Computed values

Ti2HfO6 (space group P4_2/mnm, No. 136)
functional: r2SCAN
theoretical E_gap: 2.53 eV

SrGa2B2O7 (space group Cmcm)
functional: r²SCANh
theoretical E_gap: 5.82 eV

HgCd4Te5 (space group R3m)
functional: HSE06
theoretical E_gap: 1.03 eV
experiment: HgCd4Te5 (alloy, F-43m): band gap = 1.05 eV (300 K, optical transmission)

Ga2La4O9 cuspidine
functional: HSE06
theoretical E_gap: 5.37 eV

GdI2Br (space group C2/m)
functional: HSE06
theoretical E_gap: 3.99 eV

K2SeO4 (space group P2_1/c, No. 14)
functional: HSE06
theoretical E_gap: 3.75 eV

trirutile Ta2MgO6
functional: r²SCANh
theoretical E_gap: 4.26 eV
experiment: optical gap = 4.28 eV (at an unstated temperature, from the absorption edge in transmission, on a single crystal)

Mn9Zn3O16 (space group P-4m2, No. 115)
functional: r²SCAN+rVV10
theoretical E_gap: 1.06 eV

CaCeAs2O8 (space group I-4m2, No. 119)
functional: HSE06
theoretical E_gap: 3.33 eV

AlTl2F5 (space group P4/mmm, No. 123)
functional: HSE06
theoretical E_gap: 4.83 eV

Ni5Fe4 (space group I4/mmm, No. 139)
functional: r2SCAN
theoretical E_gap: 0.00 eV

ZnSc2N (space group Cmcm, No. 63)
functional: r2SCAN
theoretical E_gap: 0.00 eV

Cu2SeCl (space group I-42d)
functional: HSE06
theoretical E_gap: 0.00 eV

SiS (space group Pnma)
functional: HSE06 with spin-orbit coupling
theoretical E_gap: 0.35 eV

Al4C3 (space group P63mc)
functional: HSE06
theoretical E_gap: 1.83 eV
experiment: Al4C3 (R-3m): band gap = 2.0 eV (approximate value)

Hg2GeSiP4 (space group I-4, No. 82)
functional: HSE06
theoretical E_gap: 1.43 eV

Bi2LuO4Cl (space group P4/mmm, No. 123)
functional: HSE06
theoretical E_gap: 2.44 eV

Au2Sc7Te2 (space group Imm2, No. 44)
functional: HSE06
theoretical E_gap: 0.00 eV

AuSrAs (space group P6_3/mmc, No. 194)
functional: r2SCAN
theoretical E_gap: 0.00 eV

Cd2HgSeS2 (space group Cmc2_1, No. 36)
functional: HSE06
theoretical E_gap: 1.39 eV

AgSeCN (space group R3m, No. 160)
functional: HSE06
theoretical E_gap: 2.93 eV

Mg3Se2S (space group P-3m1, No. 164)
functional: DD-RSH-CAM with spin-orbit coupling
theoretical E_gap: 3.13 eV

Ga4In2O9 (space group P-3c1, No. 165)
functional: HSE06
theoretical E_gap: 3.75 eV

SrLu2O4 (space group Pnma)
functional: HSE06
theoretical E_gap: 5.31 eV